DFT results

Crystal; Symmetry; Method; Volume per atom [Å³ per atom]; lab value
LiSc2AuSn2; P-4m2, tetragonal; r²SCAN+rVV10; 21.6; -
CdPb3; Pm-3m, cubic; DFT (r2SCAN); 29.3; -
LaBiGeO5; Cc; DFT (r2SCAN); 15.8; -
CsAs4O6Br; P6/mmm, hexagonal; r²SCAN+rVV10; 19.0; -
NaLuTe2; R-3m, rhombohedral; r²SCAN+rVV10; 30.0; -
NaLaSb2; P4/nmm; r²SCAN+rVV10; 29.2; -
Rb2CaBiI; P4/nmm, tetragonal; rev-vdW-DF2; 45.7; -
Cs2Ag3Cl; P-3m1, trigonal; vdW-DF-cx; 34.3; -
zirconyl sulphate; P4/nmm, tetragonal; DFT (r2SCAN); 12.9; -
Li2Si6O13; Cc, monoclinic; r²SCAN+rVV10; 13.5; -
NbMoIr5Pt; Amm2, orthorhombic; DFT (LDA); 14.3; -
CsBiSn2O6; P4/mmm, tetragonal; DFT-PBE; 18.4; -
Na2Lu2B2TeO10; P21/c, monoclinic; DFT (r2SCAN); 11.7; volume 11.66 Å³/atom (293 K, diffraction)
L12 YAl3; Pm-3m; BEEF-vdW; 19.2; -
beryllium difluoride; I-43m, cubic; r²SCAN+rVV10; 15.3; volume 17.24 Å³/atom (diffraction)
V2O5; Cmm2; r²SCAN+rVV10; 12.2; V2O5 (Pmmn): volume 12.80 Å³/atom (292 K, diffraction)